Calculated properties

[MACE-MPA-0 (machine-learned potential)] (110)-oriented ZrAu surface (space group P4/mmm, no. 123), film thickness 10.7 Å: E_surf = 1.36 J m⁻²
[r²SCAN] (110)-oriented V₂AuS₄ surface (space group Imm2, no. 44), film thickness 12.3 Å: mean distance to the closest neighbouring atom = 2.284 Å, height difference between the highest and lowest nuclei in the film = 11.44 Å, separation of the closest pair of atoms = 2.138 Å
[GGA-PBEsol] Nb₂Rh₃Zn (space group P4/mmm, no. 123): elastic stiffness coefficient c33 = 309.2 GPa, elastic stiffness coefficient c44 = 107.5 GPa, νH = 0.338, polycrystalline longitudinal sound velocity = 5.618 km s⁻¹, polycrystalline transverse sound velocity = 2.781 km s⁻¹, Debye temperature (elastic) = 379.9 K
[HSE06] Ti₂WCu (space group P4/mmm, no. 123), neutral oxygen in an interstitial position, supercell of 32 atoms: D(E) averaged from about 0.4 eV below to about 0.4 eV above EF = 0.682 states/eV per atom
[HSE06] Nb6WRh (space group Pm-3), Mn substituting for W, 1 in 4: substitution energy E_sub = 1.74 eV
[r2SCAN+D3(BJ)] Sn3GeSSe7 (space group P3m1), neutral S-on-Sn antisite (site 3 of 3), 48-atom cell, from the pure elements: ΔEf = 2.50 eV
[r²SCAN] ZrMoSi (space group Pnma), W substituting for Mo, 25% W: a = 6.978 Å, b = 3.530 Å, c = 8.217 Å, avg. dopant–NN distance (6 neighbors) = 2.637 Å, volume change per atom = -0.042 %
[SCAN+rVV10] Sc₃Hf₃MnTe₂ (space group P6̄2m, no. 189): D(E) averaged from about 0.4 eV below to about 0.4 eV above EF = 0.740 states/eV per atom, spin polarisation near the Fermi level = -1.45 %, largest local spin magnetic moment μ_spin = 2.081 μB
[HSE06] TaNb₅As₂P₄ (space group P1, no. 1), neutral tantalum vacancy, 48-atom simulation cell, with respect to the elemental phases (remark: doubtful: it includes the strain energy of another functional's geometry): ΔEf = 5.08 eV
[LDA] In₃Ga₄PAs₆ (space group Cm, no. 8): calculated E_LUMO − E_HOMO = 0.021 eV
[rVV10] PdGeSe4 (space group P-1), Ga substituting for Ge, 1 in 6: D(E) averaged from about 0.4 eV below to about 0.4 eV above EF = 0.434 states/eV per atom
[r2SCAN+rVV10] Ge₂SnCl₈ (space group C2/m, no. 12): formation energy from the elements = -1.02 eV per atom
[HSE06] BaRh₆Ge₄ (space group P6̄m2, no. 187), neutral rhodium vacancy (12-fold site), supercell of 33 atoms: D(E) averaged from about 0.4 eV below to about 0.4 eV above EF = 0.283 states/eV per atom
[r²SCAN] Mg₂Pb₄S₃Se₃ (space group P1, no. 1), chlorine-for-sulfur substitution (site 2 of 3), 1/6 substitution: substitution energy E_sub = 0.08 eV
[SCAN+rVV10] magnesium telluride (MgTe) (space group Pmmn, no. 59): calculated lowest direct band-gap energy E_dir = 2.867 eV [measured: MgTe (F-43m): band gap 3.5 eV (quoted in the Experimental column of Table 1)]
[GGA-PBEsol] (112̄0)-oriented LaCoPoO₆ surface (space group P312, no. 149), film thickness 5.2 Å: total magnetic moment per atom = 0.22 μB/atom
[HSE06] (100)-oriented Y₂VAsO₈ surface (space group I4̄m2, no. 119), film thickness 3.5 Å: mean distance to the closest neighbouring atom = 1.793 Å, height difference between the highest and lowest nuclei in the film = 2.573 Å, separation of the closest pair of atoms = 1.681 Å
[HSE06+D3(BJ)] LaGeI (space group P3̄m1, no. 164): D(E) averaged from about 0.2 eV below to about 0.2 eV above EF = 0.281 states/eV per atom
[r²SCAN] ordered Sn₀.₂₅Si₀.₂₅Ge₀.₅ (space group C222, no. 21), neutral tin-on-germanium antisite defect (site 1 of 2), supercell of 24 atoms: mean radial shift ⟨Δr⟩ of the defect's first neighbours (negative if inward) = 0.117 Å, maximum atomic displacement in the host lattice = 0.140 Å
[rVV10] Bi2Te3-type In2Te3 (space group R-3m): D(E) averaged from about 0.4 eV below to about 0.4 eV above EF = 0.393 states/eV per atom
[HSE06] Cs₂KRhF₆ (space group Fm3̄m, no. 225), neutral cesium vacancy, supercell of 40 atoms (remark: doubtful: the run may have ended in a false, metastable or unconverged electronic or spin state): calculated largest Eg near the Fermi energy = 4.024 eV, calculated E_LUMO − E_HOMO = 0.000 eV, largest local spin magnetic moment μ_spin = 0.172 μB
[GGA-PBEsol] MoPd5Ag2 (space group I4/mmm) (remark: doubtful: it relaxed to a cell whose proportions differ from the given one's by over 8%): D(E) averaged from about 0.4 eV below to about 0.4 eV above EF = 0.746 states/eV per atom
[PET-OMat-S+D3(BJ) (machine-learned potential)] Sr3CaS2Cl4 (space group Pm): formation energy from the elements = -2.55 eV per atom
[GGA-PBEsol] CuAl₇ (space group P4/mmm, no. 123), cobalt-for-copper substitution, 1/4 substitution: D(E) averaged from about 0.4 eV below to about 0.4 eV above EF = 0.383 states/eV per atom